r²SCAN run on tetragonal MgCdS2 (space group P-4m2, no. 115) finished: cell volume per atom = 24.0 Å³/atom
GGA-PBEsol run on monoclinic Nb2Se5 (space group C2/c, no. 15) finished: cell volume per atom = 22.9 Å³/atom
r²SCAN+rVV10 run on Mg2BrI3 (space group Pm), -3% uniaxial strain along [010] finished: cell volume per atom = 32.0 Å³/atom
r²SCAN run on rhombohedral Mg2Pd3Si (space group R-3m, no. 166) finished: cell volume per atom = 16.0 Å³/atom
GGA-PBEsol run on orthorhombic LaLuNiCu (space group Amm2, no. 38) finished: cell volume per atom = 20.7 Å³/atom
MACE-MPA-0+D3(BJ) (machine-learned potential) run on orthorhombic InSbSe3 (space group Cmc21, no. 36), +3% uniaxial strain along [100] finished: cell volume per atom = 26.3 Å³/atom
rVV10 run on monoclinic SbAsTe2Se (space group Cm, no. 8) finished: cell volume per atom = 30.9 Å³/atom
HISS run on orthorhombic ZnPt2In (space group Pmm2, no. 25) finished: cell volume per atom = 15.9 Å³/atom
PBEsol+D3(BJ) run on RbAuO2 (space group Cmcm) (remark: doubtful: it relaxed to a cell whose proportions differ from the given one's by over 8%) finished: cell volume per atom = 19.9 Å³/atom; vs experiment: volume = 20.89 Å³/atom (diffraction)
TM run on trigonal Rb2LiIrBr6 (space group P-3m1, no. 164) finished: cell volume per atom = 28.7 Å³/atom
LDA run on tetragonal Ca2RhCuN (space group P4/mmm, no. 123) finished: cell volume per atom = 17.4 Å³/atom
r²SCAN+rVV10 run on Ca4Zr3PbO12 (space group Im-3m) finished: cell volume per atom = 14.0 Å³/atom
HISS run on tetragonal BaMn2Bi2 (space group I4/mmm, no. 139), at 1.5 GPa finished: cell volume per atom = 30.0 Å³/atom
AM05 run on orthorhombic K2AuBi (space group Cmcm, no. 63) finished: cell volume per atom = 35.6 Å³/atom
GGA-PBEsol run on MgHg4STe4 (space group I-4m2), at 6 GPa finished: cell volume per atom = 29.0 Å³/atom
r²SCAN run on rhombohedral Zr2Cr3Ir (space group R-3m, no. 166) finished: cell volume per atom = 15.3 Å³/atom
rMS-RPBEl run on monoclinic HgZn3Te2S2 (space group Cm, no. 8) finished: cell volume per atom = 25.9 Å³/atom
HSEsol run on Ga2AlNAs2 (space group Cm) finished: cell volume per atom = 18.4 Å³/atom
optB88-vdW run on AlB2-type WB2 (space group P6/mmm, no. 191) finished: cell volume per atom = 9.0 Å³/atom; vs experiment: volume = 8.03 Å³/atom (diffraction)
r²SCANh run on MnSe (space group Cmc21) finished: cell volume per atom = 25.5 Å³/atom; vs experiment: MnSe (P63mc): volume = 24.70 Å³/atom (diffraction)
SevenNet-l3i5 (machine-learned potential) run on tetragonal Rh3Sn (space group I4/mmm, no. 139), -2% biaxial strain in the (100) plane finished: cell volume per atom = 15.5 Å³/atom
r²SCAN run on orthorhombic GeB (space group Iba2, no. 45) finished: cell volume per atom = 13.3 Å³/atom
r²SCAN run on orthorhombic Cu2HgSnS2Te2 (space group Fmm2, no. 42) finished: cell volume per atom = 25.6 Å³/atom
r²SCAN run on tetragonal ScZrO (space group P4/nmm, no. 129) finished: cell volume per atom = 15.2 Å³/atom